cubic Tl₂MoSiF₆ in Fm3̄m by DFT-HSE06 → largest atomic magnetic moment 3.92 μB, net magnetization 0.00 T
tetragonal Li₂AgF₄ in I4/mmm by DFT-r2SCAN → largest atomic magnetic moment 0.29 μB, net magnetization 0.00 T, E(lowest non-FM order) − E(FM) -23 meV per magnetic atom
monoclinic K₂CuPdCl₆ in Pc by r2SCAN+rVV10 → largest atomic magnetic moment 0.58 μB, net magnetization 0.00 T, E(lowest non-FM order) − E(FM) -1.3 meV per magnetic atom
tetragonal Np₂SbO₂ in I4/mmm by DFT-PBE → largest atomic magnetic moment 3.00 μB, net magnetization 0.87 T, magnitude of the spin polarization at the Fermi level 99 %, E(lowest non-FM order) − E(FM) 17 meV per magnetic atom
K2TcBr6 in Fm-3m by DFT-r2SCAN → largest atomic magnetic moment 2.21 μB, net magnetization 0.00 T, E(lowest non-FM order) − E(FM) -12 meV per magnetic atom
tetragonal LuMn₄Al₈ in I4/mmm by DFT-r2SCAN → largest atomic magnetic moment 2.67 μB, net magnetization 0.00 T, magnitude of the spin polarization at the Fermi level 0.0 %, E(lowest non-FM order) − E(FM) -31 meV per magnetic atom
Fe4HfN5 in P3m1 by DFT-r2SCAN → largest atomic magnetic moment 3.27 μB, net magnetization 0.00 T, magnitude of the spin polarization at the Fermi level 0.0 %, E(lowest non-FM order) − E(FM) -476 meV per magnetic atom
Rb4Mg2FeCl11 in Amm2 by r2SCAN+U+rVV10 → largest atomic magnetic moment 3.89 μB, net magnetization 0.00 T, E(lowest non-FM order) − E(FM) -174 meV per magnetic atom
CsMnAs in P4/nmm by r2SCAN+rVV10 → largest atomic magnetic moment 4.09 μB, net magnetization 0.00 T, E(lowest non-FM order) − E(FM) -337 meV per magnetic atom [experiment: ordered moment 4.07 μB (powder, for Mn, 10 K, neutron diffraction)]
orthorhombic GdCrNiB₆ in Imm2 by DFT-r2SCAN → largest atomic magnetic moment 6.97 μB, net magnetization 0.84 T, magnitude of the spin polarization at the Fermi level 62 %
LaGdAu2Ge2 in P3m1 by DFT-r2SCAN → largest atomic magnetic moment 7.07 μB, net magnetization 0.00 T, magnitude of the spin polarization at the Fermi level 0.0 %, E(lowest non-FM order) − E(FM) -1.2 meV per magnetic atom
monoclinic BaCr₂F₇ in C2 by DFT-r2SCAN → largest atomic magnetic moment 3.00 μB, net magnetization 0.61 T, E(lowest non-FM order) − E(FM) 1.9 meV per magnetic atom
Cu3Co4MnO12 in Im-3 by DFT-r2SCAN → largest atomic magnetic moment 4.40 μB, net magnetization 0.27 T, magnitude of the spin polarization at the Fermi level 97 %, E(lowest non-FM order) − E(FM) 27.9 meV per magnetic atom
trigonal FePtOsO₆ in P312 by r2SCAN+U → largest atomic magnetic moment 3.98 μB, net magnetization 0.24 T, E(lowest non-FM order) − E(FM) 32 meV per magnetic atom
Mn5Co2Ga in Pmn21 by DFT-r2SCAN → largest atomic magnetic moment 3.65 μB, net magnetization 0.66 T, magnitude of the spin polarization at the Fermi level 10 %
trigonal V₄CoGe₃ in P3̄1m by DFT-PBEsol (remark: the magnetic order is undecided) → largest atomic magnetic moment 0.79 μB, net magnetization 0.00 T, magnitude of the spin polarization at the Fermi level 0.0 %, E(lowest non-FM order) − E(FM) -1 meV per magnetic atom